Calculated properties

CsMgFeF6 (Imma)
functional: r2SCAN+U
incompressibility: 58 GPa

orthorhombic Sr3Ni2O5 (Immm)
functional: DFT-r2SCAN
incompressibility: 123 GPa

Cr2GaC MAX phase
functional: DFT-PBEsol
incompressibility: 191 GPa
observed: bulk modulus = 188 GPa (powder, synchrotron XRD in a diamond anvil cell to 50 GPa)

monoclinic Y2OsGa3 (Cm)
functional: DFT-r2SCAN
incompressibility: 92 GPa

tetragonal Ti4FeSb2 (I4/mcm)
functional: DFT-r2SCAN
incompressibility: 93 GPa

tetragonal ordered Mg0.25Cd0.5Zn0.25Te (I-4)
functional: r2SCAN+rVV10
incompressibility: 44 GPa

cubic Sr2Rh (Fm-3m)
functional: DFT-r2SCAN
incompressibility: 34 GPa

rhombohedral BaAl2H8 (R-3m)
functional: DFT-r2SCAN
incompressibility: 21 GPa

monoclinic Sr4H7 (Pm)
functional: DFT-r2SCAN
incompressibility: 35 GPa

orthorhombic Zr5Rh (Cmcm)
functional: DFT-r2SCAN
incompressibility: 112 GPa

LaCrO3 (Pnma)
functional: DFT-r2SCAN
incompressibility: 186 GPa
observed: bulk modulus = 188 GPa (high-pressure neutron powder diffraction at room temperature)

Li3Cr4O8 (R-3m)
functional: r2SCAN+U
incompressibility: 120 GPa

BiSbTeSe2 (R3m)
functional: r2SCAN+rVV10
incompressibility: 34 GPa
observed: BiSbTeSe2 (alloy, R-3m): bulk modulus = 46.5 GPa (high-pressure X-ray diffraction)

V5As3 (P63/mcm)
functional: DFT-r2SCAN
incompressibility: 122 GPa

Mg4Rh3Au (R-3m)
functional: DFT-r2SCAN
incompressibility: 122 GPa

elpasolite Rb2NaAlF6 (Fm-3m)
functional: DFT-r2SCAN
incompressibility: 50 GPa

Mn2FeGa3 (P4/mmm)
functional: DFT-r2SCAN
incompressibility: 113 GPa

Ti3Te2 (I4/mmm)
functional: DFT-r2SCAN
incompressibility: 39 GPa

InMoF6 (R-3)
functional: r2SCAN+U
incompressibility: 24 GPa

monoclinic Sc5O7 (C2/m)
functional: DFT-r2SCAN
incompressibility: 193 GPa

KAs (P212121)
functional: DFT-r2SCAN
incompressibility: 18 GPa

half-Heusler LiMgSb
functional: r2SCAN+rVV10
incompressibility: 39 GPa

SrZn2P2 (P-3m1)
functional: DFT-r2SCAN
incompressibility: 70 GPa

rhombohedral Ba5Y3Se8 (R-3m)
functional: DFT-r2SCAN
incompressibility: 53 GPa

orthorhombic Li5ScCl8 (Cmmm)
functional: DFT-r2SCAN
incompressibility: 25 GPa

rhombohedral NaScS2 (R-3m)
functional: DFT-r2SCAN
incompressibility: 57 GPa

double perovskite Ba2YSbO6
functional: DFT-r2SCAN
incompressibility: 144 GPa

tetragonal ordered K0.5Na0.5OH (I4/mcm)
functional: DFT-r2SCAN
incompressibility: 32 GPa

orthorhombic ErHf2Sn (Cmcm)
functional: DFT-r2SCAN
incompressibility: 91 GPa

rhombohedral PbSiF6 (R-3m)
functional: DFT-r2SCAN
incompressibility: 74 GPa

tetragonal CaHgSn2As4 (I-4)
functional: r2SCAN+rVV10
incompressibility: 49 GPa

cubic CsK2Sb (Fm-3m)
functional: r2SCAN+rVV10
incompressibility: 16 GPa